| Crystal | Symmetry | Case | Method | Remark | Result | measured |
|---|---|---|---|---|---|---|
| CuAl2-type CuIn2 | I4/mcm | - | MACE-MPA-0 (machine-learned potential) | without LO-TO splitting | highest optical phonon frequency at Γ 152 cm^-1 | - |
| Na3As-type Na3Sb | - | biaxially strained by +1% in the (0001) plane | PET-OMat-S (machine-learned potential) | - | V/N 30 Å³ per atom | unstrained Na3Sb (P63/mmc): volume = 29.48 Å³/atom (diffraction) |
| delta-SnAu | P6_3/mmc | - | SevenNet-l3i5 (machine-learned potential) | without LO-TO splitting | highest optical phonon frequency at Γ 109 cm^-1 | - |
| K2NiF4-type SnBa2O4 | - | - | AM05 | - | V/N 16 Å³ per atom | volume = 16.17 Å³/atom (diffraction) |
| B1 TaC | - | - | DFT-PBEsol | without LO-TO splitting | highest optical phonon frequency at Γ 561 cm^-1 | - |
| GaSb | - | -3% strain applied along the [001] axis | LAK | - | strain energy Es 6.149 meV/atom; uniaxial tensile stress (negative in compression) -1.995 GPa | - |
| AlGa2PAs2 | I-4m2 | - | DFT-PBEsol | - | C13 54.27 GPa; C33 117.1 GPa; C44 56.42 GPa; ν (Hill average) 0.252; calculated Vickers hardness (empirical relation) 6.739 GPa; polycrystalline longitudinal sound velocity 5.534 km s⁻¹ | - |
| Zr3CN2 | I4/mmm | - | DFT-PBEsol | - | V/N 12 Å³ per atom | - |
| CsSn | Cmcm | - | DFT (LDA) | - | V/N 45 Å³ per atom | CsSn (I41/acd): volume = 45.51 Å³/atom (295 K, diffraction) |
| delafossite AlCuO2 | R-3m | at 12 gigapascals | PET-OMat-S+D3(BJ) (machine-learned potential) | - | κl,avg (300 K) 71.86 W m⁻¹ K⁻¹; phonon thermal conductivity perpendicular to the c-axis at 300 K 71.38 W m⁻¹ K⁻¹; κph ∥ c at 300 K 72.84 W m⁻¹ K⁻¹; isotopically pure lattice thermal conductivity κ_pure at 300 K, averaged over x, y and z 72.98 W m⁻¹ K⁻¹ | AlCuO2 (delafossite, R-3m) at ambient pressure: thermal conductivity = 3.5 W/(m K) (298 K), thermal conductivity = 3.5 W/(m K) (298 K, bulk material) |
| ScAlN2 | P3m1 | -3% biaxial strain in the (0001) plane | hybrid DFT (HSE06) | - | theoretical Eg 4.3 eV | - |
| rock salt HfB | - | - | PET-OMAD-S (machine-learned potential) | - | polycrystalline shear modulus in the Voigt-Reuss-Hill approximation 107.4 GPa; isotropic Young's modulus in the Voigt–Reuss–Hill (VRH) scheme 268.2 GPa; C11 412.6 GPa; C12 60.34 GPa; C44 76.27 GPa; ν (Hill average) 0.248 | - |
| cubic ReO3 | - | at 20 gigapascals | SCAN | - | mean Fermi speed 9.558 10⁵ m/s; direction-averaged Drude plasma frequency 6.220 eV; ⟨ρλ⟩ (orientational average) 12.43 10⁻¹⁶ Ω m² | ReO3 (Pm-3m): plasma energy = 5.5 eV (by Drude analysis of optical data, on a bulk sample) |
| Rb | Im-3m | biaxially strained by +1.6% in the (001) plane | DFT (r2SCAN) | doubtful: the k-mesh, or the interpolation on it, may be too coarse | strain energy Es -0.150 meV/atom; average in-plane normal stress (+ tensile, − compressive) 0.006 GPa | - |
| Al2NiRh | P4/mmm | - | DFT-PBEsol | - | lattice parameter a 2.931 Å; c-axis lattice parameter 5.813 Å; mass density 7.169 g/cm^3; ⟨dNN⟩ 2.514 Å | - |
| BN | P-6m2 | biaxially strained by -2% in the (0001) plane | DFT (LDA) | - | strain energy Es 25.90 meV/atom; average in-plane normal stress (+ tensile, − compressive) -25.11 GPa | - |